Calculated properties

Within r²SCAN, SrMg9Pt2 [I41/amd] is found to have a cell volume per atom of 21.9 Å³ per atom.
Within HSE06, Y3ScO6 [R-3] is found to have a theoretical band gap of 6.22 eV.
Fe8Al [I4/mmm] was studied in r²SCAN, where its cell volume per atom equals 11.9 Å³ per atom.
Within r²SCAN, the (10-14) face of trigonal BaCu2GeS4 [P3_121] (remark: on (10−14), next to Ba, Cu and S) is found to have a r²SCAN co-adsorption energy of adjacent H2 fragments of 0.25 eV.
Within r²SCAN, the (110) face of monoclinic Pd5B [P2_1/c] is found to have an Ead (intact H2O, r2SCAN) of -0.68 eV.
Within r²SCAN, the (133) face of orthorhombic ditantalum silicide (Ta2Si) [Fddd] is found to have a work function φ of 4.26 eV.
Within derived from HSE06, and from the study of doping limits (r²SCAN+rVV10, against HSE06's band edges), tetragonal Cu2BeSnTe4 [I-4] is found to have a Fermi energy range ΔEF between the two doping limits of 0.61 eV.
The (170) face of orthorhombic YNiIn2 [Cmcm] (no spin) was studied in r²SCAN, where its surface energy γ equals 1.14 J/m2.
Within HSE06 with spin-orbit coupling where it matters, over all directions, cubic BaSnO3 [Pm-3m] is found to have an electron effective mass of 0.21 m_0. As measured, BaSnO3 (Pm-3m) has an electron mass of 0.4 m_e (film, 298 K, from thermopower versus carrier density, La-doped, thermopower modulation).
monoclinic Sn4(CO3)Br6·H2O [P2_1/m] was studied in r²SCAN+rVV10, where its total magnetic moment per atom equals 0.00 μB per atom.
Within evGW0, orthorhombic Sn3GeO8 [Immm] is found to have a theoretical band gap of 3.56 eV.
tetragonal AgCuCdSiS4 [I-4] was studied in r²SCAN+rVV10, where its bulk modulus equals 77 GPa.
Within r²SCAN+rVV10, the (10-11) face of rhombohedral RbYO2 [R-3m] is found to have a surface energy γ of 0.98 J/m2.
The (110) face of triclinic HgCd7Al8Sb8Te8 [P1] was studied in r²SCAN, where its surface energy γ equals 0.48 J/m2.
Within r²SCAN, the (110) face of L21 ScNi2In (no spin) is found to have a surface energy γ of 1.44 J/m2.
tetragonal MgAl2SiN4 [I-42m] was studied in the study of doping limits (r²SCAN, against HSE06's band edges), where its n-type doping limit below the CBM equals 0.00 eV and its lowest Fermi level attainable by p-type doping, referenced to the VBM equals 1.95 eV.
Within r²SCAN, rhombohedral Fe3SnSi [R-3m] is found to have a max. atomic moment of 2.38 Bohr magnetons, a magnetisation μ0M of 1.04 T, an abs((N_↑ − N_↓)/(N_↑ + N_↓)) at EF of 15 % and an E(lowest non-FM order) − E(FM) of 10 meV per magnetic atom.
Within r²SCAN+rVV10, monoclinic alumina (Al2O3) [Cc] is found to have a cell volume per atom of 12.5 Å³ per atom. As measured, Al2O3 (R-3c) has a volume of 8.48 Å³/atom (diffraction).
rhombohedral antimony selenide was studied in r²SCAN+rVV10, where its shear modulus equals 22 GPa and its Young's modulus equals 55 GPa.
Within r²SCAN+rVV10, tetragonal calcium lanthanum sulfide (CaLa2S4) [I-42d] is found to have an E_form of -2.52 eV/atom.
Within r²SCAN, LaAuGe [P63mc] is found to have a shear modulus of 43 GPa and a Young's modulus of 110 GPa.
cubic lithium tetrachlorozincate (Li2ZnCl4) [Fd-3m] was studied in r²SCAN, where its high-frequency dielectric constant ε∞ (r2SCAN) equals 2.97.
monoclinic barium tellurite (BaTeO3) [P2_1/m] was studied in G₀W₀@r²SCAN, before the exciton, where its theoretical G₀W₀ quasiparticle gap (excitonic effects neglected) equals 4.87 eV.
Within r²SCAN, the (0001) face of hexagonal HfTi2 [P6/mmm] is found to have a surface energy γ of 2.17 J/m2.
monoclinic praseodymium orthotantalate (PrTaO4) [P2_1/c] was studied in r²SCAN+rVV10, where its E_form equals -3.51 eV/atom.
monoclinic Lu2O3 [C2/m] was studied in r²SCAN, where its E_form equals -3.82 eV/atom. In the lab, Lu2O3 (Ia-3) shows a formation enthalpy of -1877 kJ/mol (powder, 298.15 K, assessed combustion calorimetry).
Ag16BiIn7B8S32 [I-4] was studied in HSE06, where its theoretical SOC-corrected band gap equals 1.78 eV, its D_calc equals 4.87 g/cm³ and its energy relative to competing phases equals 44 meV atom⁻¹.
The (10-10) face of MAX-phase V2GaC was studied in RPBE (remark: on (10−10), nearest to V), where its DFT-RPBE N2 dissociation barrier starting from the gas-phase molecule equals 1.25 eV, its DFT-RPBE N2 dissociation barrier relative to the adsorbed molecule equals 1.63 eV, its RPBE transition-state energy for N2 dissociation equals 1.25 eV and its RPBE dissociative adsorption energy of N2 (adjacent fragments) equals -0.78 eV.
tetragonal Pt7InGe2 [I4/mmm] was studied in r²SCAN, where its bulk modulus equals 208 GPa.
rhombohedral InGaAsP [R3m] was studied in derived from HSE06, and from the study of doping limits (r²SCAN, against HSE06's band edges), where its Fermi energy range ΔEF between the two doping limits equals 2.09 eV.
Within r²SCAN+U, La2MgMnO6 [R-3] is found to have a theoretical band gap of 2.94 eV.
The (10-14) face of rhombohedral Li4Sn3S8 [R-3m] was studied in r²SCAN, where its surface energy γ equals 0.33 J/m2.